Computed values

| Formula | Symmetry | Case | Functional | Remark | Result | experiment |
|---|---|---|---|---|---|---|
| Zr3GeSi | Cmmm, no. 65 | - | r2SCAN | - | average volume per atom 19.1 Å³ per atom | - |
| Bi3InTe6 | Cmc21 | - | r2SCAN | - | directionally averaged hole effective mass (harmonic mean) 0.406 m_0 | - |
| MnGa4 | Im-3m, no. 229 | - | r2SCAN | - | density of states N(E) averaged over approximately E_F ± 0.4 eV 0.241 states/eV per atom; max. atomic spin moment m_s 1.947 Bohr magnetons | ordered moment 0.8 μB (cubic PtHg4 type, for Mn, 1.5 K, neutron powder diffraction) |
| VWAsP | Pmn21, no. 31 | (0 1 0)-oriented surface, d_slab = 11.4 Å | r²SCAN+D3(BJ)-ATM | - | surface energy per unit area 2.39 J/m2 | - |
| TlAlPo2 | I4/mcm | - | WC | doubtful: the gap is so narrow that the bands may be crossed or inverted | computed band gap 0.03 eV | - |
| Tl3BO3 | P6_3/m | Zn-for-B substitution, substitution level 1/4 | r2SCAN | - | energy of substitution 4.43 eV | - |
| Au6GeBi2 | P-3m1, no. 164 | (10-10)-oriented surface, d_slab = 10.1 Å | PBEsol | - | density of states N(E) averaged over approximately E_F ± 0.2 eV 0.355 states/eV per atom | - |
| Al4NP3 | R3m | (11-20) surface, 5.5 Å film | HSE06 | - | computed minimum direct band gap 1.296 eV | - |
| ilmenite CdSnO3 | - | lutetium substituting for tin (Lu_Sn), 1 out of 8 | WC | - | net spin magnetisation per cell 0.990 Bohr magnetons; max. atomic spin moment m_s 0.094 Bohr magnetons | - |
| L10 VRh | - | cobalt substituting for vanadium (Co_V), 1 out of 16 | PBEsol | - | energy of substitution 0.35 eV | - |
| Ir6CoGa5 | Immm | (001) surface, 12.7 Å film | LDA | - | density of states N(E) averaged over approximately E_F ± 0.2 eV 0.819 states/eV per atom; degree of spin polarisation around E_F -29.63 %; max. atomic spin moment m_s 1.377 Bohr magnetons | - |
| La3NTeSe | P21/m, no. 11 | (0 1 0)-oriented surface, d_slab = 6.3 Å | optB88-vdW | doubtful: it includes the strain energy of another functional's geometry | surface energy per unit area 0.95 J/m2 | - |
| Zr4TiZn | Cmmm | (010) surface, 12.9 Å film | PBEsol | - | surface energy per unit area 1.75 J/m2 | - |
| K2MnI5 | I4mm, no. 107 | (1 0 0)-oriented surface, d_slab = 12.5 Å | r²SCAN+rVV10 | - | max. atomic spin moment m_s 4.160 Bohr magnetons | - |
| AgAlSiTe4 | I-4 | - | MACE-MPA-0 (machine-learned potential) | - | Voigt–Reuss–Hill shear modulus 14.14 GPa; Hill-averaged Young's modulus 36.31 GPa; elastic tensor component C11 40.32 GPa; elastic tensor component C12 18.08 GPa; elastic tensor component C13 24.02 GPa; elastic tensor component C33 39.61 GPa | - |
| Sr2Pd | - | (001) film, about 10 Å thick | SOGGA | - | density of states N(E) averaged over approximately E_F ± 0.2 eV 0.624 states/eV per atom | - |
| La2NiAl4Ge2 | I4/mmm | (101) surface, 8.3 Å film | r2SCAN | - | surface energy per unit area 1.15 J/m2 | - |
| BaCo6As4 | I4/mmm, no. 139 | - | optPBE-vdW | - | density of states N(E) averaged over approximately E_F ± 0.4 eV 0.768 states/eV per atom | - |
| CsScTl2Cl6 | R3 | neutral Cl vacancy (site 1 of 2), 30-atom cell | HSE06 | - | computed max. energy gap near E_F 4.013 eV; computed gap between the highest occupied and lowest unoccupied levels 0.481 eV; net spin magnetisation per cell 1 Bohr magnetons; max. atomic spin moment m_s 0.147 Bohr magnetons | - |
| LiNbO3-type MgTiO3 | R3c, no. 161 | sodium substituting for titanium (Na_Ti), 1 out of 8 | WC | - | net spin magnetisation per cell 3 Bohr magnetons; max. atomic spin moment m_s 0.642 Bohr magnetons | - |
| Y5Ni2Te | Fmmm, no. 69 | neutral interstitial tellurium (Te_i), supercell size: 32 atoms, reference: pure elements | HSE06 | doubtful: it includes the strain energy of another functional's geometry | formation energy -1.08 eV | - |
| CaIrO3-type MgGeO3 | - | iron substituting for germanium (Fe_Ge), 1 out of 6 | GW (G₀W₀@r²SCAN) | doubtful: the run may have ended in a false, metastable or unconverged electronic or spin state | computed max. energy gap near E_F 2.164 eV; computed gap between the highest occupied and lowest unoccupied levels 2.164 eV | undoped MgGeO3 (Pbca): optical gap 5.68 eV (polycrystal, 295 K, diffuse reflectance) |
| MgAu5Al | P4/mmm, no. 123 | silver substituting for gold (Ag_Au) (12-fold site), 1 out of 20 | r2SCAN | - | energy of substitution 0.20 eV | - |
| Sc4Ir3 | R-3m, no. 166 | (0001)-oriented surface, d_slab = 14.6 Å | r²SCAN+SOC | - | density of states N(E) averaged over approximately E_F ± 0.2 eV 0.562 states/eV per atom | - |